Task: estimate the r²SCAN result for Ni3Co in I4/mmm.
Answer: mean atomic volume 10.5 Å³/atom

Q: What does PET-OMAD-S (machine-learned potential) give for MgAuCa2 in P4/mmm?
A: The formation energy is -0.37 eV per atom.

Q: What does PBEsol give for Ga2Ti3Zr3P in P-62m?
A: The bulk modulus is 137 GPa.

Task: estimate the rev-vdW-DF2 result for GaBr2I in C2/m.
Answer: mean atomic volume 33.7 Å³/atom

Q: What does PBEsol give for Zn2CdMgSe4 in Pmm2?
A: The transverse wave speed c_T in a polycrystalline solid is 2.028 km s⁻¹ and the Debye temperature derived from elastic moduli is 233.0 K.

Q: What does MACE-MPA-0 (machine-learned potential) give for AgCuY2Sr2Se6 in Amm2?
A: The Voigt–Reuss–Hill shear modulus is 17.64 GPa, the Young's modulus E in the Hill approximation is 46.44 GPa, the Poisson's ratio ν_H in the Hill approximation is 0.316, the longitudinal acoustic velocity (polycrystalline average) is 3.477 km s⁻¹, the transverse wave speed c_T in a polycrystalline solid is 1.804 km s⁻¹ and the Debye temperature derived from elastic moduli is 204.3 K.

Task: estimate the r2SCAN+D3(BJ) result for VHfCN in Pmn21.
Answer: electronic density of states near the Fermi level (within about 0.2 eV) 0.288 states/eV per atom

Task: estimate the r²SCAN result for Sr2CaInN3 in P4/mmm.
Answer: formation energy -0.56 eV per atom

Task: estimate the PBEsol result for Ni4CoMn in Pmm2 (under 20 GPa pressure).
Answer: mean atomic volume 9.7 Å³/atom

Task: estimate the HSE06 result for Cd2Mg2SeTe3 in Amm2.
Answer: calculated VBM–CBM gap 2.04 eV

Q: What does r2SCAN+SOC give for ZnSnBi2 in I-42d?
A: The formation energy is 0.06 eV per atom.

Q: What does PBEsol give for ZnCdSn2P2As2 in C2 (+3% uniaxial strain along [001], other dimensions held)?
A: The wavenumber of the lowest-lying optical phonon at the Brillouin zone centre (negative if imaginary) is 59.26 1/cm.

Task: estimate the MACE-MPA-0 (machine-learned potential) result for RuCrVTa in P4mm.
Answer: wavenumber of the lowest-lying optical phonon at the Brillouin zone centre (negative if imaginary) 120.7 1/cm

Task: estimate the LDA result for BaHfBi2 in R-3m.
Answer: formation energy -0.56 eV per atom

Task: estimate the r2SCAN+D3(BJ) result for N in P63/mmc (ε = +4.5% along [11-20], all other strain components zero) (remark: without LO-TO splitting).
Answer: highest phonon wavenumber at q = 0 (without LO–TO splitting) 2498 1/cm
Measurements on unstrained N2 (Pa-3) find a highest zone-centre phonon of 2328 cm⁻¹ (Raman).

Task: estimate the optPBE-vdW result for inverse Heusler SnRuMn2 in F-43m (remark: without LO-TO splitting).
Answer: highest phonon wavenumber at q = 0 (without LO–TO splitting) 222 1/cm